ZnGa2S4 (zinc thiogallate) (space group No. 160); r2SCAN+D3(BJ); formation energy from the elements: -0.80 eV/atom
HfZr2N3 (space group No. 10), ε_biax = +1.5% in the (001) plane, all other strains zero; GGA-PBEsol; DOS within ~0.4 eV of EF: 0.335 states/eV per atom
TaNbSb2 (space group Imm2), +1.6% biaxial strain in the (100) plane, other dimensions held; GGA-PBE; calculated bandgap energy: 0.00 eV
CdHg3Te4 (space group No. 215); GGA-PBEsol; average volume per atom: 34.5 Å3/atom
BiFeO3 (bismuth ferrite) (space group No. 160); HSE; largest atomic spin magnetic moment: 4.118 Bohr magnetons [observed: BiFeO3 (rhombohedrally distorted perovskite, R3c): ordered moment 4.11 μB (single crystal, for Fe)]
CrO2 (chromium dioxide) (space group No. 62), in the ferromagnetic phase; GGA-PBEsol; lattice constant a: 9.066 angstrom; b: 2.878 angstrom; lattice parameter c: 4.706 angstrom; density ρ: 4.543 g/cm^3; average nearest-neighbor distance: 1.861 angstrom [observed: CrO2 (rutile, P42/mnm): density 4.83 g/cm³]
Sn2Si3C2Ge3 (space group R3m), -2.4% biaxial strain in the (0001) plane; GGA-PBE; average volume per atom: 19.3 Å3/atom
BiGaO3 (space group No. 12); MACE-MPA-0 (machine-learned potential) (remark: without LO-TO splitting); highest-frequency Γ mode without LO–TO splitting: 618 cm^-1